DFT results

DFT (PBE) gives a Cd_Al center (next to 3 As and 1 Bi) in Ga₂Al₂As₃Bi [Pm, No. 6] (x_Cd = 25%) a lattice constant a of 7.423 Å, a lattice constant b of 4.169 Å, a lattice constant c of 7.314 Å, a mean distance from the doped site to its 4 nearest neighbours of 2.659 Å and a change in volume per atom of 1.881 %. Measurements on InS (Pnnm) find a = 4.451, b = 10.65, c = 3.946 Å (orthorhombic, single crystal, 275 K, single-crystal X-ray diffraction, on the paper's own axes) and a density of 5.18 g/cm³. DFT (PBEsol) gives orthorhombic InS a lattice constant a of 4.383 Å, a lattice constant b of 10.68 Å, a lattice constant c of 3.949 Å, a density of 5.279 g/cm³, a mean distance to the nearest neighbour of 2.516 Å and a mean distance from In to its 4 nearest neighbours of 2.609 Å. DFT (PBE) gives GeSc₂Te₄ [I4̄m2, No. 119] a lattice constant a of 5.910 Å, a lattice constant c of 11.71 Å, a density of 5.467 g/cm³, a mean distance to the nearest neighbour of 2.910 Å and a shortest distance between two atoms of 2.883 Å. DFT (PBE) gives B₆N₃As₂P [P31m, No. 157] a lattice constant a of 5.148 Å, a lattice constant c of 4.979 Å, a density of 4.180 g/cm³, a mean distance to the nearest neighbour of 1.721 Å and a shortest distance between two atoms of 1.591 Å. In experiments on As2S3 (P-1), a = 5.758, b = 8.717, c = 10.268 Å (single crystal, single-crystal X-ray diffraction, on the paper's own axes). In experiments on As2S3 (auripigment (orpiment), P21/c), the density is 3.49 g/cm³. PBE+D3(BJ) predicts that As2S3 [P-1] has a lattice constant a of 5.799 Å, a lattice constant b of 8.528 Å, a lattice constant c of 9.991 Å, a density of 3.456 g/cm³, a mean distance to the nearest neighbour of 2.282 Å and a mean spacing of the layers of 4.782 Å. DFT (PBEsol) predicts that a B_C center in rock-salt NbC [Fm3̄m, No. 225] (substituted fraction x = 1/16) has a lattice constant a of 4.455 Å, a mean distance from the doped site to its 6 nearest neighbours of 2.250 Å and a change in volume per atom of 0.524 %. DFT (PBEsol) gives a Se_Sb center in AgCuMn₂Sb₂ [P4̄m2, No. 115] (substituted fraction x = 1/8) a lattice constant a of 3.899 Å, a lattice constant c of 6.886 Å, a mean distance from the doped site to its 9 nearest neighbours of 2.840 Å and a change in volume per atom of -0.932 %. DFT (LDA) gives a Zn_Cu center in Sr₂CuO₄ [I4/mmm, No. 139] (substituted fraction x = 1/5) a lattice constant a of 3.806 Å, a lattice constant c of 12.09 Å, a mean distance from the doped site to its 6 nearest neighbours of 1.959 Å and a change in volume per atom of 0.858 %. PBE+D3(BJ) gives TaWS2Se2 [Pm] a lattice constant a of 5.706 Å, a lattice constant b of 3.295 Å, a lattice constant c of 6.394 Å, a density of 8.425 g/cm³, a mean distance to the nearest neighbour of 2.467 Å and a β of the conventional cell of 105.8 °. DFT (PBEsol) gives P substituting for Ge in SiGe [R-3m] (under -1% of biaxial strain in the (0001) plane ({111} on the underlying cubic axes), 1 in 14) a lattice constant a of 3.893 Å, a lattice constant c of 19.27 Å, a mean distance from the doped site to its 4 nearest neighbours of 2.360 Å and a change in volume per atom of -0.196 %. DFT (PBE) gives Al substituting for Zn in Mg2CdZnO4 [P4mm] (1 in 4) a lattice constant a of 3.055 Å, a lattice constant c of 9.695 Å, a mean distance from the doped site to its 5 nearest neighbours of 1.919 Å and a change in volume per atom of 2.509 %. DFT (PBE) gives a Mo_Nb center in Tl₃NbSe₄ [I4̄3m, No. 217] (substituted fraction x = 1/4) a lattice constant a of 8.028 Å, a mean distance from the doped site to its 4 nearest neighbours of 2.375 Å and a change in volume per atom of -0.488 %.